Computed values

Formula  Space group  Case  Functional  Remark  Result  lab value
ZrS₂  C2/m, no. 12  neutral zirconium vacancy (site 1 of 2), 36-atom host supercell  HSE  -  calculated widest gap near the Fermi level 2.037 eV; calculated gap between filled and empty levels 2.037 eV  undoped ZrS2 (1T, P-3m1): band gap 1.7 eV
SnGe₆Si  Cm, no. 8  neutral germanium vacancy (site 6 of 6), 32-atom host supercell  B1WC  -  calculated widest gap near the Fermi level 0.551 eV; calculated gap between filled and empty levels 0.551 eV  -
BiSc₂LiO₆  R3, no. 146  neutral bismuth vacancy, 40-atom host supercell  r²SCAN  doubtful  calculated widest gap near the Fermi level 1.075 eV  -
TiMnO4  P21/c  N substituting for O (next to 1 Mn and 2 Ti), 1 in 24  r2SCAN+rVV10  -  calculated widest gap near the Fermi level 1.047 eV; calculated gap between filled and empty levels 1.047 eV  -